DFT results

Measurements on Hf (P63/mmc) find a volume of 22.35 Å³/atom (diffraction).
Q: What does GGA-PBE give for hcp hafnium (P63/mmc)?
A: The average volume per atom is 22.6 Å3/atom.

Q: What does rev-vdW-DF2 give for Pb2Ga2Te5 (P-3m1) (-1% biaxial strain in the (11-20) plane)?
A: The near-Fermi-level density of states (DOS, window half-width ≈ 0.2 eV) is 0.411 states/eV per atom, the strain energy is 0.628 meV atom⁻¹ and the average in-plane stress (tensile positive) is -0.283 GPa.